DFT (r2SCAN) run on Be2Si2AsP3 (C2) finished: net moment = 0.00 μB per atom
hybrid DFT (HSE06) run on wurtzite InN (#186) finished: net moment = 0.00 μB per atom
r2SCAN, against HSE06's band edges run on wurtzite-derived BeSiN2, Be self-interstitial (Be_i) finished: defect's donor level, below the conduction-band bottom = 1.88 eV, defect's deepest level, from the nearer band edge = 2.46 eV
DFT (r2SCAN) run on DyMg (Pm-3m), (110) surface finished: work function = 3.66 eV
r2SCAN+rVV10 run on LiBC (#194) finished: volume = 7.6 Å³ per atom
rev-vdW-DF2 run on InSe (#166) finished: energy of formation = -0.46 eV per atom [measured: InSe (R3m): formation enthalpy = -118 kJ/mol (at 298 K)]
r2SCAN+rVV10 run on RbGa6Ge (R-3m) finished: density = 5.30 g/cm³, energy above competing phases = 51 meV/atom, cohesive energy = 2.97 eV/atom, states at Fermi level = 0.31 per eV per atom
DFT (r2SCAN) run on Pt2BiSb3 (R-3) finished: bulk modulus = 110 GPa
r2SCAN+rVV10 run on CsHf2Ge2S2 (I4/mmm) finished: energy of formation = -1.07 eV per atom
DFT (r2SCAN) run on Ba6Mg11F34 (#2) finished: density = 4.30 g/cm³, energy above competing phases = 2 meV/atom, cohesive energy = 5.16 eV/atom
r2SCAN+U run on FeTi4Sn3O16 (#12) finished: net moment = 0.00 μB per atom
DFT (r2SCAN) run on PdPtCu (#156) finished: net moment = 0.00 μB per atom
DFT (r2SCAN) run on Ni2Pt3 (#139), (001) surface plane finished: surface energy = 1.79 J/m²
hybrid DFT (HSE06) run on olivine-type NaErGeO4 finished: volume = 13.6 Å³ per atom
DFT (r2SCAN) run on Ta2Au2Al2C (P-3m1) finished: net moment = 0.00 μB per atom
DFT (r2SCAN) run on CuZr2N2S2 (R3m), (10-11) surface finished: surface energy = 0.90 J/m²
DFT (r2SCAN) run on Ca5Ge2Se2S5 (#11) finished: density = 3.41 g/cm³, energy above competing phases = 37 meV/atom, cohesive energy = 4.50 eV/atom
r2SCAN+U+rVV10 run on CrWO6 (#2) finished: net moment = 0.00 μB per atom
DFT (r2SCAN) run on Ca(BF4)2 (#142) finished: net moment = 0.00 μB per atom
r2SCAN+rVV10 run on B4As3S4 (#147) finished: calculated band gap = 0.94 eV
DFT (r2SCAN) run on Ta7WSi16 (#22) finished: energy of formation = -0.42 eV per atom
DFT (r2SCAN) run on NiRu3 (#194) finished: net moment = 0.00 μB per atom
hybrid DFT (HSE06) run on TlLaO3 (#156) finished: calculated band gap = 1.50 eV
DFT (r2SCAN) run on Sr3MoO6 (#14), element: O finished: energy of a vacancy of O in a face = 4.21 eV
DFT (r2SCAN) run on Mg2TiO4 (P4122), (001) surface (remark: may be polar) finished: surface energy = 1.98 J/m²
DFT (r2SCAN) run on UNbC2 (#166) finished: calculated band gap = 0.00 eV
DFT (r2SCAN) run on Ni3In6Te (#42) finished: bulk modulus = 84 GPa
r2SCAN+rVV10 run on Cs2Cd3TeS3 (#33) finished: shear modulus = 11 GPa, Young's modulus = 28 GPa
DFT (r2SCAN) run on Zr8Si2C7 (P-3m1), (0001) surface finished: work function = 5.03 eV
r2SCAN+rVV10 run on Rb4Y2CdHfO8 (C2/m) finished: calculated band gap = 3.52 eV
DFT (r2SCAN) run on Sm2O2(CO3) (#15), (31-2) surface plane finished: surface energy = 0.92 J/m²
QSGW run on RhAsSe (P213) finished: least direct gap by QSGW = 1.94 eV